Simulation summary

NaSbTe2 in No. 15 was studied in MACE-MPA-0 (machine-learned potential), where its atomic volume equals 34.3 Å³/atom.
chromium diarsenide (CrAs2) in No. 205 was studied in PET-OMat-S (machine-learned potential), where its atomic volume equals 19.0 Å³/atom.
Within PBEsol, Co5NbTi4 in No. 123 ((100)-plane biaxial strain: -0.8%) is found to have an atomic volume of 12.7 Å³/atom.
Within PET-OMat-S (machine-learned potential), MnS4Y2 in No. 227 is found to have an atomic volume of 24.3 Å³/atom.
CdMg6Rh8Zn in No. 65 was studied in MACE-MPA-0 (machine-learned potential), where its atomic volume equals 15.4 Å³/atom.
Within PET-OMat-S (machine-learned potential), CuGeP3Si in No. 8 is found to have an atomic volume of 18.9 Å³/atom.
Within PBEsol, CuAlSSe in C2 (remark: doubtful: it relaxed to a cell whose proportions differ from the given one's by over 8%) is found to have an atomic volume of 19.6 Å³/atom.
MgZn7Te8 in I-42m was studied in PBEsol, where its atomic volume equals 28.6 Å³/atom.
Zn4S3Te in R3m was studied in PBEsol, where its atomic volume equals 21.3 Å³/atom.
Within r2SCAN, Ga5N4P in No. 119 is found to have an atomic volume of 12.9 Å³/atom.
Within rSCAN, Br4CdNa2 in No. 65 (-0.75% uniaxial strain parallel to [001]) is found to have an atomic volume of 28.9 Å³/atom.
AlGa5P2Sb4 in No. 5 ((001)-plane biaxial strain: -0.8%) was studied in PBEsol, where its atomic volume equals 25.2 Å³/atom.
strontium aluminum tantalate (Sr2AlTaO6) in No. 123 (P4/mmm configuration, 33% heteroatomic pairs) was studied in HSE06, where its atomic volume equals 12.0 Å³/atom.
SrPbIn2Al2Te8 in P422 was studied in PBEsol, where its atomic volume equals 33.1 Å³/atom.
C14H14N4O4 in No. 2 was studied in PET-OMAD-S+D3(BJ) (machine-learned potential), where its atomic volume equals 8.9 Å³/atom. Measurements on it find a volume of 9.93 Å³/atom (298 K, diffraction).
Within HSE06+D3, C20Cl14N4 in No. 2 (at 3 gigapascals) is found to have an atomic volume of 15.0 Å³/atom.
Hg3S2Se in P-4m2 was studied in MACE-MPA-0 (machine-learned potential), where its atomic volume equals 28.4 Å³/atom.
MnPRu in No. 189 was studied in r2SCAN (remark: not the ground state), where its atomic volume equals 13.4 Å³/atom.
Within PBEsol, GaIn3P2Sb2 in No. 6 is found to have an atomic volume of 28.4 Å³/atom.
Ag4Ni in No. 139 was studied in PBEsol, where its atomic volume equals 15.3 Å³/atom.
Within SevenNet-0 (machine-learned potential), Ti2W2Co2NiPt in Cmmm (-0.5% biaxial strain in the (001) plane) is found to have an atomic volume of 13.6 Å³/atom.
HfTi2MoC2N2 in P1 was studied in PET-OMat-S (machine-learned potential), where its atomic volume equals 10.6 Å³/atom.
Within PBEsol, Al4As4InSb in No. 119 ((001)-plane biaxial strain: +1.6%) is found to have an atomic volume of 25.5 Å³/atom.
Within PET-OMat-S (machine-learned potential), AuGeInSe4 in No. 82 is found to have an atomic volume of 27.2 Å³/atom.